DFT results

According to HSE06, tetragonal InTe2Tl (I4/mcm) has a net magnetic moment μ of 0.0 μB/atom.
At the HSE06 level, CaSiF6 (Cmc21) shows a computed energy gap of 10.2 eV.
According to r²SCAN+U, Fe5Na3O8 (P-4) has an enthalpy of formation of -1.7 eV/atom.
At the r²SCAN+U level, CoF6K2Li (Fm-3m) shows a V/N of 13 Å³ per atom.
According to HSE06, BPO4 (Pc) has an enthalpy of formation of -2.4 eV/atom.
According to r²SCAN, AlCFeTi (P4/nmm) has a ρ_calc of 5.05 g cm⁻³, an energy above the lowest-energy combination of other phases of 96 meV atom⁻¹, a cohesive energy of 5.65 eV/atom and an electronic density of states at the Fermi level N(E_F) of 0.38 per eV per atom.
According to r²SCAN+rVV10, CoAsTe (Pmn21) has a net magnetic moment μ of 0.0 μB/atom.
At the PBE level, Rb2Mn5Te6 (F222) shows a V/N of 34 Å³ per atom.
At the r²SCAN+rVV10 level, Cl6K2NbV (P-3m1) shows a site magnetic moment (max.) of 2.25 μ_B and a μ_0M of 0.00 T.
At the r²SCAN level, F6NaRu (R-3) shows a V/N of 15 Å³ per atom.
At the HSE06 level, Cd2CuInSe4 (I-42m) shows a computed energy gap of 1.0 eV. In the lab, Cd2CuInSe4 (alloy, F-43m) shows a band gap of 1.05 eV.
At the r²SCAN+rVV10 level, KCN (I4mm) shows a V/N of 22 Å³ per atom.
According to PBE0, F4KMgRb (P-6) has a computed minimum direct band gap of 8.97 eV, a ρ_calc of 3.12 g cm⁻³ and an energy above the lowest-energy combination of other phases of 81 meV atom⁻¹.
At the r²SCAN+U level, BaNi2O6Th (Fm-3m) shows a ρ_calc of 8.43 g cm⁻³, an energy above the lowest-energy combination of other phases of 213 meV atom⁻¹ and an electronic density of states at the Fermi level N(E_F) of 0.12 per eV per atom.
According to r²SCAN+U, F11Rb7V2 (Cmmm) has a site magnetic moment (max.) of 2.21 μ_B, a μ_0M of 0.00 T and a magnetic energy difference ΔE = E_other − E_FM (lowest-energy other order) of -49 meV per magnetic atom.
At the r²SCAN level, Br2IMgRb (P4/mbm) shows a ρ_calc of 4.02 g cm⁻³, an energy above the lowest-energy combination of other phases of 44 meV atom⁻¹ and a cohesive energy of 2.95 eV/atom.
According to r²SCAN+U+V (U and V by linear response), Br6LiMnRu (P312) (element: Ru) has a largest atomic magnetic moment from r²SCAN+U+V of 4.60 μ_B.
According to PBE, BeS2Zn (Pmc21) has a computed minimum direct band gap of 3.22 eV.
At the r²SCAN+U level, MgPa2O6 (Immm) shows a V/N of 12 Å³ per atom.
According to r²SCAN, GaMnPt (Ima2) has a site magnetic moment (max.) of 4.02 μ_B, a μ_0M of 1.02 T, an abs(P(E_F)) of 32 % and a magnetic energy difference ΔE = E_other − E_FM (lowest-energy other order) of 18 meV per magnetic atom. Experiment gives GaMnPt (P63/mmc) a net moment of 1.1 μB/atom (saturated by a field of about 0.5 T along c, from 2 to 50 K, by magnetometry, on a single crystal).
According to r²SCAN+D4, ClF·HF (P21) has a net magnetic moment μ of 0.0 μB/atom.
According to r²SCAN+rVV10, CoGeTe (Pbca) has a net magnetic moment μ of 0.0 μB/atom.
According to HSE06, TlLu2CuS4 (R3m) has a computed minimum direct band gap of 2.93 eV.
At the HSE06 level, RbTlF4 (P21/c) shows a computed minimum direct band gap of 4.76 eV.
According to r²SCAN, Ni9Y6Zn14 (Fm-3m) has a V/N of 15 Å³ per atom.
At the r²SCAN level, BeNi3 (Pm-3m) shows a site magnetic moment (max.) of 0.53 μ_B, a μ_0M of 0.42 T, an abs(P(E_F)) of 56 % and a magnetic energy difference ΔE = E_other − E_FM (lowest-energy other order) of 43 meV per magnetic atom.
According to r²SCAN, MnO (P-1) has a ρ_calc of 3.62 g cm⁻³ and a cohesive energy of 4.78 eV/atom. In experiments on MnO (Fm-3m), the cohesive energy is 915.1 kJ/mol, or 4.742 eV per atom (298.15 K, atomisation enthalpy at 298 K). In experiments on MnO (manganosite, Fm-3m), the density is 5.4 g/cm³.
At the PBEsol level, LiRhSiO4 (Imma) (compare: mixture) shows a PBEsol equilibrium volume of 9.62 Å³ per atom and a PBEsol formation energy of -1.991 eV/atom.
According to HSE06, rhombohedral Ba2BiO6Sb has a computed minimum direct band gap of 4.03 eV and a ρ_calc of 7.46 g cm⁻³.
According to r²SCAN, B7Co5Ni3 (Imm2) has an enthalpy of formation of -0.2 eV/atom.
At the r²SCAN level, GaHSiSr (P-3m1) shows a V/N of 19 Å³ per atom. As measured, GaHSiSr (P3m1) has a volume of 19.00 Å³/atom (diffraction).
According to r²SCAN+rVV10, ClIn (R3m) has an enthalpy of formation of -0.9 eV/atom. Experiment gives ClIn (cubic, P213) a formation enthalpy of -186 kJ/mol, or -0.964 eV/atom.